Calculated properties

Q: What does Boltzmann equation in r2SCAN+U give for Cu2FeO4 (space group Imma) (remark: without scattering by spins)?
A: The κL,max/κL,min at 300 K from the r²SCAN+U phonon BTE is 1.18, the r2SCAN+U BTE phonon thermal conductivity κph in the direction of poorest heat conduction at 300 K is 5.27 W m⁻¹ K⁻¹ and the isotropically averaged lattice contribution to the thermal conductivity at 300 K (DFT+U, r2SCAN functional) is 5.63 W m⁻¹ K⁻¹.

Task: estimate the DFT-r2SCAN result for the (101) facet of Dy₂PbO₂ (space group I4/mmm).
Answer: γ_surf 0.9 J/m²

Q: What does DFT-r2SCAN give for Ni₄Zr₃As₄ (space group Immm)?
A: The volume per atom is 15 Å3/atom.

Task: estimate the r2SCAN+U result for monoclinic CuF2 (space group P21/c).
Answer: shear modulus 32 GPa and modulus of elasticity 87 GPa

Q: What does DFT-r2SCAN give for VMoAs2 (space group Pmc21)?
A: The shear modulus is 93 GPa and the modulus of elasticity is 225 GPa.

In the lab, GaInP2 (alloy, F-43m) shows an electron mass of 0.092 m_e (film, optically detected cyclotron resonance).
Q: What does a calculation of effective masses (r2SCAN on HSE06's structure, without spin-orbit coupling) give for CuAu-type GaInP₂?
A: The electron DOS mass is 0.11 mₑ, the m*_DOS,h is 0.90 mₑ, the avg. mh* is 0.40 mₑ, the smallest vertical gap to the next band up among states near the conduction band edge is 0.56 eV, the minimum directional electron effective mass is 0.11 mₑ and the maximum directional electron effective mass is 0.14 mₑ.

Task: estimate the AMSET without the carriers' screening of phonons (r2SCAN's bands fitted to HSE06's, with spin-orbit coupling) result for BeGeAsP (space group Cc).
Answer: electron mobility at 600 K (AMSET) 210 cm²/Vs, AMSET-calculated power factor (PF) at 600 K, maximised over electron concentration 34.1 μW/(cm K²), Seebeck coefficient calculated with AMSET at 600 K and an electron concentration of 10¹⁹ cm⁻³ -345 μV/K, ZT at optimal n-type doping (T = 600 K, assumed κL) 1.10, electron drift mobility along the second-best axis at T = 600 K from AMSET 229 cm²/Vs and Fröhlich scattering rate for electrons in the pristine material at 600 K 18.0 per ps

Q: What does Boltzmann equation in r2SCAN give for Y4Zr3O12 (space group P-1)?
A: The fractional contribution of intermode tunnelling to κph at T = 300 K from the phonon Boltzmann equation in r2SCAN is 9.14 %, the maximum-to-minimum directional phonon thermal conductivity ratio at 300 K from the r²SCAN functional is 1.37, the κ_lat along the lowest-conductivity axis (T = 300 K, r²SCAN) is 5.38 W m⁻¹ K⁻¹, the mean relative phonon linewidth at 300 K (r2SCAN) is 2.1 % and the r2SCAN BTE lattice thermal conductivity at 300 K, averaged over x, y and z is 6.37 W m⁻¹ K⁻¹.

Q: What does r2SCAN+rVV10 give for the (110) facet of ZnHg₃Te₄ (space group I4̄2m)?
A: The γ_surf is 0.3 J/m².

Task: estimate the r2SCAN+U result for WNiO₄ (space group P2/c).
Answer: thermal-conductivity-weighted median phonon mean free path Λ50 at 300 K (Boltzmann transport, r2SCAN with Hubbard U) 37.9 nm, 4-phonon to total scattering rate ratio τ_4ph⁻¹/τ_tot⁻¹ for heat-carrying modes (phonon BTE, r2SCAN+U, 300 K) 3.5 % and r2SCAN+U isotope effect P = κ_pure/κ_nat − 1 on the lattice thermal conductivity at 300 K 0.9 %

Task: estimate the DFT-r2SCAN result for BeZnO₂ (space group I4̄2d).
Answer: phononic thermal conductivity κph parallel to the crystallographic a axis at 300 K from the BTE at the r2SCAN level 28.08 W m⁻¹ K⁻¹, lattice thermal conductivity along the b axis at 300 K (BTE, r2SCAN) 28.08 W m⁻¹ K⁻¹, c-axis κ_lat at 300 K from first-principles Boltzmann transport (r²SCAN) 23.42 W m⁻¹ K⁻¹, phonon MFP at 50% of cumulative κL at 300 K from the Boltzmann transport equation with r2SCAN 154.5 nm, average lattice thermal conductivity κL at 300 K without isotope scattering (Boltzmann transport equation, r2SCAN) 28.07 W m⁻¹ K⁻¹ and r2SCAN BTE 4ph share of heat-carrying phonon scattering at T = 300 K 4.6 %

Task: estimate the an optimally tuned hybrid with spin-orbit coupling result for rhombohedral perovskite AlBiO₃.
Answer: calculated energy gap 4.0 eV